DFT results

Ag9Cu3Sn4 intermetallic in Pm, monoclinic by r²SCAN => shortest Ag nearest-neighbour distance 2.748 angstrom, distance from silver to the furthest atom in its first coordination sphere 3.185 angstrom
Hf2ZrCo intermetallic in Cmc2_1, orthorhombic, uniaxial strain ε = -2.4% along [100] by GGA-PBEsol => density of electronic states g(E) within roughly 0.2 eV on either side of the Fermi level 1.098 states/eV per atom, strain energy 4.139 meV/atom, uniaxial tensile stress (negative in compression) -3.099 GPa
magnesium molybdenum tungsten nitride (Mg4Mo3WN8) in Imm2, orthorhombic, ε_biax = -1% in the (001) plane by r²SCAN => directional harmonic mean hole mass ⟨1/m_h*⟩⁻¹ 0.392 m_e, strain energy 3.944 meV/atom, mean biaxial stress (tension positive) -6.328 GPa
Ni2AuCuSn4 intermetallic in P312, trigonal by r²SCAN => theoretical energy band gap 0.00 eV
W2MoS4Te2 in Cm, monoclinic by r2SCAN+rVV10 => directional harmonic mean hole mass ⟨1/m_h*⟩⁻¹ 0.842 m_e
titanium tungsten nickel silicide (TiW2NiSi4) in Pm, monoclinic, uniaxial strain ε = +2.4% along [010] by r²SCAN => distance from titanium to the furthest atom in its first coordination sphere 2.732 angstrom
Sc4FeZn3 in P4/mmm by MS1 => E_f -0.35 eV/atom
carbon dioxide (CO2) in Pbcn, orthorhombic by LDA => average volume per atom 11.8 Å^3/atom [observed: CO2 (Pa-3): volume 14.82 Å³/atom (150 K, diffraction)]
anatase titanium dioxide in I4_1/amd, tetragonal, ε_biax = +1% in the (001) plane by GGA-PBEsol => lattice strain Δd/d_0 of the (001) planes -1.470 %
lead cadmium selenide (Pb4CdSe5) in R-3m, rhombohedral by GGA-PBEsol => average volume per atom 27.1 Å^3/atom
strontium gold oxide (SrAuO2) in R-3m, rhombohedral by MACE-MPA-0 (machine-learned potential) => average volume per atom 20.4 Å^3/atom
titanium indium arsenide (Ti4InAs3) in P6_3/mmc, hexagonal by MACE-MPA-0 (machine-learned potential) => C44 86.25 GPa, VRH Poisson's ratio 0.273, longitudinal wave speed c_L in a polycrystal 5.243 km s⁻¹, shear sound speed (polycrystalline) 2.930 km s⁻¹, Debye temperature Θ_D from the average sound velocity 370.1 K